DFT results

[GGA-PBEsol] AuCoS2 [No. 166], (10-10) face, 4.8 Å thick (remark: doubtful): E_surf = 0.95 J/m^2
[r²SCAN] MnCN2 [No. 166], S_N center, 1 out of 16 (remark: doubtful): M_tot per cell = 0.142 μB, largest local magnetic moment (spin contribution) = 4.352 μB
[HISS] monoclinic double perovskite Sr2InNbO6, (010) face, 11.5 Å thick (remark: doubtful: it includes the strain energy of another functional's geometry): E_surf = 1.29 J/m^2
[r²SCAN] FeRh2In [No. 225]: total magnetic moment per atom = 1.12 μB per atom
[LDA] WRhNi6 [No. 139], (100) face, 7.3 Å thick (remark: doubtful: it includes the strain energy of another functional's geometry): E_surf = 3.07 J/m^2
[r²SCAN] ZrZn3 [No. 221], W_Zr center, 1 out of 8: electronic DOS in a window of about ±0.4 eV centered on the Fermi energy = 0.542 states/eV per atom
[LDA] NiC2N2S2 [No. 12], neutral V_N center, calculated in a cell of 42 atoms (remark: doubtful: the moment doesn't fit the electron count, so bands are partly filled on this k-mesh): M_tot per cell = 9.912 μB, largest local magnetic moment (spin contribution) = 1.227 μB
[HISS] Ta2NbIr [No. 131], Pt_Ir center, 1 out of 8: electronic DOS in a window of about ±0.4 eV centered on the Fermi energy = 0.420 states/eV per atom
[optB86b-vdW] AuGaSe2 [No. 33], (100) face, 10.1 Å thick: electron affinity = 4.79 eV
[r²SCAN+SOC] Fr4RbBr5 [No. 71], (010) face, 7.3 Å thick (remark: doubtful: it includes the strain energy of another functional's geometry): E_surf = 0.09 J/m^2
[r²SCAN] FeRh4Si2 [No. 166], (0001) face, 19.9 Å thick: total magnetic moment per atom = 0.66 μB per atom
[HSE] Ag4Ge2S4TeSe [No. 8]: volume per atom = 24.6 Å³ per atom
[r²SCAN+rVV10] K2PbW2O8 [R-3m]: CBM effective mass = 1.55 m0
[r²SCAN+D3(BJ)-ATM] AsNbO4 [No. 2], two-dimensional structure, 1L: E_vac − E_VBM = 6.71 eV
[r²SCAN] Ca2Pt3PdAl4 [No. 115], Ir_Pt center (4-fold site), 1 out of 12: energy of substitution = 0.56 eV
[GGA-PBEsol] La4CuZn [No. 123], Ni_Cu center, 1 out of 4: energy of substitution = -0.10 eV
[r²SCAN] TaCo2 [No. 227]: electronic DOS in a window of about ±0.4 eV centered on the Fermi energy = 1.005 states/eV per atom, spin polarisation near the Fermi level = 1.33 %, largest local magnetic moment (spin contribution) = 1.397 μB
[HSE] Mo3As [No. 223]: formation enthalpy = -0.05 eV per atom
[HSE] ordered CdS0.6Se0.4 [No. 5], neutral V_Cd center (site 1 of 3), pure-element reservoirs, 30-atom supercell (remark: doubtful: it includes the strain energy of another functional's geometry): E_form = 3.78 eV
[rev-vdW-DF2] PdSn4 [P4/nbm]: electronic DOS in a window of about ±0.2 eV centered on the Fermi energy = 0.469 states/eV per atom
[HSE03] Pt4Zn3Ga [C2/m], Al substituting for Ga, 1 in 4: electronic DOS in a window of about ±0.4 eV centered on the Fermi energy = 0.185 states/eV per atom
[LDA] MoTe2 [P-6m2], sheet, 1 layer: m_h* (harmonic average over directions) = 0.666 m0
[rVV10] InGa5Se5S [Cm], sheet, 1 layer: calculated band gap E_g = 1.58 eV
[HSE] Sr4Cu4Bi3Sb [No. 44]: volume per atom = 27.5 Å³ per atom
[PET-OMat-S (machine-learned potential)] MoCrAs4 [No. 8]: bulk modulus = 106 GPa
[r²SCAN+D3(BJ)] AuSb4Te7 [No. 164]: electronic DOS in a window of about ±0.4 eV centered on the Fermi energy = 0.307 states/eV per atom
[HSE] In5AlAs3Sb3 [No. 38], (110) face, 8.2 Å thick: electron work function = 4.16 eV
[N12] chalcopyrite ZnSnP2 [No. 122], S_P center, 1 out of 16 (remark: doubtful: it includes the strain energy of another functional's geometry): energy of substitution = 0.37 eV
[GGA-PBEsol] WSiGe [No. 65]: volume per atom = 14.2 Å³ per atom
[HSE] SiO2 [Fd-3m]: volume per atom = 16.9 Å³ per atom [experiment: volume 15.04 Å³/atom (diffraction)]
[mBEEF] In2CuMnS4 [I-42m], neutral In vacancy, 32-atom cell: electronic DOS in a window of about ±0.4 eV centered on the Fermi energy = 0.177 states/eV per atom, spin polarisation near the Fermi level = -35.19 %, M_tot per cell = 19.52 μB, largest local magnetic moment (spin contribution) = 4.399 μB
[r²SCAN] Tb2Mo3Si4 [No. 14], (010) face, 3.4 Å thick: total magnetic moment per atom = 1.40 μB per atom